Computed values

TaTi3P4 [C2] (pressurized to 8 GPa) was studied in r²SCAN, where its longest P bond length in the first coordination shell equals 2.517 angstrom and its dilatation ΔV/V equals -4.506 %.

Be3Zn4S5Se2 [R3m] (+6.75% shear, axes [1-100] and [0001]) was studied in PBEsol, where its average electron effective mass equals 0.23 m0.

Within PBEsol, cubic Ba2BiTaO6 [Fm-3m] is found to have a structural energy difference relative to the Pmm2 form of -108.3 meV atom⁻¹.

Within RPA@r²SCAN, ScLiO2 [P63/mmc] is found to have a formation energy per atom of -3.10 eV/atom.

Pb4GeSi7 [P3m1] (pressurized to 4 GPa) was studied in WC (remark: doubtful: the cell's symmetry or starting geometry may have kept it from a lower structure), where its DOS within ~0.4 eV of E_F equals 0.416 states/eV per atom.

Within WC, VHg [R-3m] (remark: not the ground state; doubtful: it includes the strain energy of another functional's geometry) is found to have a structural energy difference relative to the P21/m form of 210.5 meV atom⁻¹.

MgTe [F-43m] (-4.5% uniaxial strain along [111]) was studied in PBEsol, where its cell volume per atom equals 32.7 Å3/atom. Experimentally, unstrained MgTe (P63mc) has a volume of 32.42 Å³/atom (diffraction).

Within PET-OMat-S (machine-learned potential), Ca2Au3P [R-3m] is found to have a wavenumber of the lowest-lying optical phonon at the Brillouin zone centre (negative if imaginary) of 12.67 1/cm.

Within GLLB-SC, Ge3Si [C2/m] is found to have a calculated band gap E_g of 0.73 eV.

Within PBEsol, Zn2OS [Pmmn] is found to have a formation energy per atom of -0.93 eV/atom.

RhCu3Ag2 [Amm2] was studied in HSE06, where its DOS within ~0.2 eV of E_F equals 0.238 states/eV per atom.

V9O17 [P-1] was studied in r²SCAN, where its magnetic moment equals 0.42 Bohr magnetons per atom.

Au5In [P2/m] was studied in HSE12, where its calculated band gap E_g equals 0.00 eV.

CaAu2Si2 [I4/mmm] was studied in OFR2, where its DOS within ~0.2 eV of E_F equals 0.276 states/eV per atom.

LaIrSbO6 [P312] (-4.5% biaxial strain in the (0001) plane, other dimensions held) was studied in LDA, where its DOS within ~0.2 eV of E_F equals 0.697 states/eV per atom, its spin polarization near E_F equals -47.60 % and its maximum site-projected spin moment equals 0.477 Bohr magnetons.

Within SevenNet-l3i5 (machine-learned potential), BaSr3S4 [P4/mmm] (remark: without LO-TO splitting) is found to have a highest-frequency Γ mode without LO–TO splitting of 232 1/cm.

MgCd3SSe3 [P3m1] was studied in HSE06, where its calculated minimum direct energy gap equals 1.996 eV.

Within GFN1-xTB (tight binding), ZrMo2S8 [C2/m] (remark: doubtful: it relaxed to a cell whose proportions differ from the given one's by over 8%) is found to have a cell volume per atom of 24.3 Å3/atom.

O3-NaScO2 [R-3m] (+2.25% shear strain between [0001] and [1-100]) was studied in HSE06, where its calculated minimum direct energy gap equals 6.561 eV, its median optical excitation energy equals 10.39 eV, its strain energy E_s equals 0.955 meV atom⁻¹ and its shearing stress equals 1.174 GPa.

Within TPSS, MgSiO3 post-perovskite is found to have an average electron effective mass of 0.38 m0.

V6NO [R-3] was studied in LDA, where its DOS within ~0.2 eV of E_F equals 0.879 states/eV per atom.

UNi2B2C [I4/mmm] was studied in N12, where its formation energy per atom equals -0.49 eV/atom.

SrHOCl [P63mc] was studied in RPA@r²SCAN, where its formation energy per atom equals -2.35 eV/atom.

Ca2CuGa3Al4 [P-4m2] was studied in r²SCAN, where its formation energy per atom equals -0.38 eV/atom.

Within PBEsol, IrN2 [P21/c] (under biaxial strain of -0.75% in the (100) plane) is found to have a reciprocal of the direction-averaged inverse hole effective mass of 0.413 m0 and an average in-plane stress (σ_xx + σ_yy)/2 (tensile > 0) of -7.431 GPa.

Within rVV10, Hf4Au4BiSb3 [Fmm2] is found to have a formation energy per atom of -0.25 eV/atom.

C10H10Cl2CdN6O2 [P-1] (under biaxial strain of -1.2% in the (001) plane) was studied in HSE06+D3, where its calculated minimum direct energy gap equals 3.925 eV.

Within PBEsol, SrLaRu2Si2 [P4mm] is found to have a formation energy per atom of -0.68 eV/atom.

Within optB88-vdW, Li4YSc3Te8 [C2/m] is found to have a cell volume per atom of 26.6 Å3/atom.

polar orthorhombic ZrO2 was studied in GLLB-SC, where its calculated minimum direct energy gap equals 7.197 eV. Experiment gives ZrO2 (monoclinic, P21/c) a smallest direct gap of 5.3 eV (electron energy loss spectroscopy).

MgVO3 [Cmcm] was studied in HSE06, where its photon energy at which the absorption coefficient reaches 10 μm⁻¹ equals 4.269 eV, its reflectance at 589 nm equals 7.901 %, its RI at 589 nm equals 1.782, its imaginary refractive index (589 nm) equals 0.000, its RI at 193 nm equals 2.162 and its imaginary refractive index (193 nm) equals 0.003.

Li5PTe [P4/mmm] was studied in PET-OMat-S (machine-learned potential), where its cell volume per atom equals 17.1 Å3/atom.